## cubic GaP(110) surface, 5.8 Å film
SCAN results
calculated smallest direct gap: 1.037 eV
observed: bulk GaP (F-43m): smallest direct gap = 2.78 eV (E0 end point of the alloy series)

## wurtzite ZnSe(11-20) surface, 8.1 Å film
PBE results
calculated smallest direct gap: 2.068 eV
observed: bulk ZnSe (P63mc): band gap = 2.79 eV (single crystal, 295 K, photoconductivity maximum)

## AsP, (11-20) surface slab, about 9 Å thick
HSE06 results
calculated smallest direct gap: 0.573 eV

## GaInAlN3(100) surface (No. 12), 22.5 Å film
r2SCAN results
calculated smallest direct gap: 0.328 eV

## AgInS2 (Pna21), (010) surface, 12.3 Å film
HSE06@PBE results
calculated smallest direct gap: 2.069 eV
observed: bulk AgInS2 (Pna21): band gap = 1.94 eV (powder, diffuse reflectance)

## fluorite CaF2(111) surface, 15.9 Å film
HSE06@PBE results
calculated smallest direct gap: 8.908 eV
observed: bulk CaF2 (Fm-3m): smallest direct gap = 12.1 eV (far-UV reflectance)

## δ-RbPbI3
HSE06@PBE results
calculated smallest direct gap: 3.079 eV

## beta-Si3N4 (No. 176)
PBE results
calculated smallest direct gap: 4.525 eV
observed: Si3N4 (γ, spinel, Fd-3m): band gap = 5.05 eV